Simulation summary

Within r²SCANh, PtPbBi₆I₁₂ (space group #148) is found to have a calculated widest gap near the Fermi level of 1.893 eV and a calculated gap between filled and empty levels of 1.893 eV.
Within HSE06, the point defect Sn_C in manganese(II) carbonate (space group #13) (1/6 substitution) (remark: not the ground state) is found to have a calculated widest gap near the Fermi level of 3.342 eV, a calculated gap between filled and empty levels of 3.342 eV, a net spin moment of the cell of 30 μB and a largest spin moment on one atom of 4.427 μB.
Within HSE06, Fe substituting for Hg in Cu2HgSiSe4 (space group Pmn21) (1 in 4) is found to have a calculated widest gap near the Fermi level of 1.243 eV, a calculated gap between filled and empty levels of 1.243 eV, a net spin moment of the cell of 4 μB and a largest spin moment on one atom of 3.593 μB.
The point defect S_Se in Be₂SeTe (space group #122) (1/16 substitution) was studied in r²SCAN+rVV10, where its calculated widest gap near the Fermi level equals 2.551 eV and its calculated gap between filled and empty levels equals 2.551 eV.
Be3ZnTe4 (space group P-43m) was studied in HISS, where its calculated widest gap near the Fermi level equals 2.955 eV and its calculated gap between filled and empty levels equals 2.955 eV.
Within DSH, the point defect Tl_Cs in caesium calcium bromide (space group #63) (1/6 substitution) (remark: doubtful: the step to a band edge, which was taken from another method's bands, may not hold here) is found to have a calculated widest gap near the Fermi level of 7.312 eV and a calculated gap between filled and empty levels of 7.312 eV.
Within HSE06, the point defect V_O (q = 0) in K₄OBr₂ (space group #139) (35-atom simulation cell) is found to have a calculated widest gap near the Fermi level of 1.575 eV.
Within HSE06, the point defect Bi_Ge in manganese metagermanate (space group #15) (1/8 substitution) (remark: not the ground state; doubtful) is found to have a calculated widest gap near the Fermi level of 1.581 eV.
Sn₄PtS₁₀ (space group #164) was studied in HSE06+D3(BJ), where its calculated widest gap near the Fermi level equals 1.581 eV and its calculated gap between filled and empty levels equals 1.581 eV.
As measured, Bi2Se2Te (alloy, R-3m) has a band gap of 0.25 eV (ARPES at 10-80 K). tetradymite-type Bi₂Se₂Te was studied in HISS+SOC (remark: doubtful: the result may have an error that comes from the set-up or the analysis), where its calculated widest gap near the Fermi level equals 0.903 eV.
The point defect V_Co (q = 0) in CoPtF₆ (space group #163) (48-atom simulation cell) was studied in HSE06, where its calculated widest gap near the Fermi level equals 2.072 eV, its calculated gap between filled and empty levels equals 0.124 eV, its net spin moment of the cell equals 17 μB and its largest spin moment on one atom equals 3.109 μB.
The point defect Cl_O (site 1 of 4) in LaLuNb₂O₈ (space group #3) (1/16 substitution) was studied in r2SCAN (remark: doubtful: the cells may differ in a second way, such as a distortion that only some of them made, so their differences needn't come from the stated change), where its calculated widest gap near the Fermi level equals 3.145 eV and its calculated gap between filled and empty levels equals 0.602 eV.